WCo2 (space group C2/m); PET-OMat-S (machine-learned potential); volume 12 Å³ per atom
potassium zinc fluoride (KZnF$_3$) (space group Pm$\bar{3}$m, No. 221), same cell size and shape as KPdF$_3$; rSCAN; calculated band gap 4.2 eV
Nb$_2$Mo$_5$ (space group C2/m, No. 12); r2SCAN+SOC (remark: doubtful: it includes the strain energy of another functional's geometry); formation energy -0.1 eV per atom
Ti3Pt4Bi4 (space group I-42m), +1% biaxial strain in the (100) plane; evGW0@r2SCAN; calculated band gap 0.6 eV
Ga$_3$Se$_2$S (space group P3m1, No. 156), +1.5% (0001) biaxial strain; HSE06+D3; lattice constant a 3.758 Å; lattice constant c 24.01 Å; density 4.513 g/cm³; mean distance to the nearest neighbour 2.429 Å; shortest distance from Ga to its first shell of neighbours 2.381 Å; longest distance from Ga to its first shell of neighbours 2.458 Å
indium(I) bromide (InBr) (space group Cmcm, No. 63), (010)-plane biaxial strain: -4.5%, cell clamped out of plane; AM05; lowest optical phonon at the zone centre (negative if imaginary) 26.32 cm⁻¹
V$_3$PdN (space group Pm$\bar{3}$m, No. 221); MACE-MPA-0 (machine-learned potential); lowest optical phonon at the zone centre (negative if imaginary) 118.8 cm⁻¹
ilmenite-type lithium niobate; MACE-MPA-0 (machine-learned potential); formation energy -2.6 eV per atom; vs lab value: LiNbO3 (rhombohedral, R3c): formation enthalpy -1342 kJ/mol, or -2.782 eV/atom (powder, 298 K, oxide melt solution calorimetry with thermochemical cycle)
lithium metaplumbate (Li$_2$PbO$_3$) (space group Cmc2$_1$, No. 36); DFT-LDA; calculated band gap 1.2 eV
ordered In$_{0.5}$Ga$_{0.5}$P (space group P3m1, No. 156), -1.5% (0001) biaxial strain; r²SCAN; lattice constant a 3.941 Å; lattice constant c 6.664 Å; density 4.567 g/cm³; mean distance to the nearest neighbour 2.399 Å; shortest distance from In to its first shell of neighbours 2.484 Å; longest distance from In to its first shell of neighbours 2.550 Å
ScAgCu$_2$F$_8$ (space group I$\bar{4}$, No. 82), +1.2% (001) biaxial strain; PBE0; calculated band gap 3.8 eV
Ag$_7$Ga$_2$ (space group P$\bar{3}$m1, No. 164), +2% strain along the [0001] axis, no transverse cell relaxation; r²SCAN; density of states within about 0.2 eV of the Fermi level 0.262 states/eV per atom; uniaxial stress, positive in tension 2.604 GPa
Sr$_2$NbN$_3$ (space group C2/c, No. 15), -1% (001) biaxial strain; GGA-PBEsol (remark: doubtful); electron effective mass 0.91 electron masses
HfInS$_2$ (space group R$\bar{3}$m, No. 166); r²SCAN; elastic constant C13 3.56 GPa; elastic constant C33 75.88 GPa; elastic constant C44 3.10 GPa; Poisson's ratio (Hill average) 0.324
HfSn2PtSe8 (space group P3m1); HSE; calculated band gap 0.6 eV
Sc$_2$Pt$_{11}$AuIn$_2$ (space group I4/mmm, No. 139); r²SCAN; density of states within about 0.4 eV of the Fermi level 0.514 states/eV per atom